{"formula": "Mn3O2F4", "sg": "P42/mnm", "xc": "r²SCAN+U", "maximum local magnetic moment [Bohr magnetons]": 4.25, "Js [T]": 0.00, "min(E_non-FM) − EFM [meV per magnetic atom]": -16}
{"formula": "WCl3", "sg": "Pm-3m", "xc": "r²SCAN+U+rVV10", "maximum local magnetic moment [Bohr magnetons]": 1.88, "Js [T]": 0.00, "min(E_non-FM) − EFM [meV per magnetic atom]": -181}
{"formula": "tetragonal SrCoCl4", "sg": "I41/a", "xc": "r²SCAN+U+rVV10", "maximum local magnetic moment [Bohr magnetons]": 2.62, "Js [T]": 0.00, "min(E_non-FM) − EFM [meV per magnetic atom]": -2}
{"formula": "monoclinic LiLa4RhSi4", "sg": "P21/m", "xc": "DFT (PBE)", "maximum local magnetic moment [Bohr magnetons]": 0.14, "Js [T]": 0.03, "absolute DOS spin polarization at EF [%]": 32, "min(E_non-FM) − EFM [meV per magnetic atom]": 18}
{"formula": "EuOsB4", "sg": "Cmmm", "xc": "r2SCAN meta-GGA", "maximum local magnetic moment [Bohr magnetons]": 6.39, "Js [T]": 1.16, "absolute DOS spin polarization at EF [%]": 63, "min(E_non-FM) − EFM [meV per magnetic atom]": 13}
{"formula": "tetragonal UCu2Si2", "sg": "I4/mmm", "xc": "DFT (PBE)", "maximum local magnetic moment [Bohr magnetons]": 2.07, "Js [T]": 0.00, "absolute DOS spin polarization at EF [%]": 0.0, "min(E_non-FM) − EFM [meV per magnetic atom]": -4, "observed": "ordered moment 2 μB (for U, neutron powder diffraction), net moment 0.35 μB/atom (at 2 K, by magnetisation measurements, on a single crystal)"}
{"formula": "RbFePdF6", "sg": "R-3m", "xc": "r²SCAN+U", "maximum local magnetic moment [Bohr magnetons]": 4.01, "Js [T]": 0.00, "min(E_non-FM) − EFM [meV per magnetic atom]": -73}
{"formula": "Y3Mg3Co4", "sg": "Amm2", "xc": "r2SCAN meta-GGA", "maximum local magnetic moment [Bohr magnetons]": 1.86}
{"formula": "orthorhombic MnMoN2", "sg": "Pbcm", "xc": "r2SCAN meta-GGA", "maximum local magnetic moment [Bohr magnetons]": 3.80, "Js [T]": 0.00, "min(E_non-FM) − EFM [meV per magnetic atom]": -303}
{"formula": "MnSn(BO3)2", "sg": "R-3", "xc": "r²SCAN+U", "maximum local magnetic moment [Bohr magnetons]": 4.33, "Js [T]": 0.00, "min(E_non-FM) − EFM [meV per magnetic atom]": -1, "observed": "saturation moment per atom 0.502 μB (powder, in a saturating field, 1.8 K, saturation magnetization in fields up to 14 T)"}
{"formula": "monoclinic Mg2V3O6", "sg": "C2/m", "xc": "r²SCAN+rVV10", "maximum local magnetic moment [Bohr magnetons]": 1.67, "Js [T]": 0.00, "min(E_non-FM) − EFM [meV per magnetic atom]": -89}
{"formula": "orthorhombic MnScTaO5", "sg": "Cmc21", "xc": "DFT (PBE)", "maximum local magnetic moment [Bohr magnetons]": 3.95, "Js [T]": 0.00, "min(E_non-FM) − EFM [meV per magnetic atom]": -23}
{"formula": "tetragonal Sr5LaFeO8", "sg": "I4mm", "xc": "r²SCAN+U", "maximum local magnetic moment [Bohr magnetons]": 3.77, "Js [T]": 0.00, "min(E_non-FM) − EFM [meV per magnetic atom]": -276}
{"formula": "Gd3SiSe2", "sg": "Immm", "xc": "r²SCAN+rVV10", "maximum local magnetic moment [Bohr magnetons]": 7.05, "Js [T]": 0.00, "absolute DOS spin polarization at EF [%]": 0.0, "min(E_non-FM) − EFM [meV per magnetic atom]": -16}
{"formula": "monoclinic BaVS3", "sg": "P21/c", "xc": "r2SCAN meta-GGA", "maximum local magnetic moment [Bohr magnetons]": 1.25, "Js [T]": 0.10, "absolute DOS spin polarization at EF [%]": 88, "min(E_non-FM) − EFM [meV per magnetic atom]": 2}
{"formula": "tetragonal MnAu", "sg": "P4/mmm", "xc": "r2SCAN meta-GGA", "maximum local magnetic moment [Bohr magnetons]": 4.21, "Js [T]": 0.00, "absolute DOS spin polarization at EF [%]": 0.0, "min(E_non-FM) − EFM [meV per magnetic atom]": -115, "observed": "ordered moment 4.6 μB (CsCl type, tetragonally distorted at room temperature, for Mn, extrapolated to 0 K)"}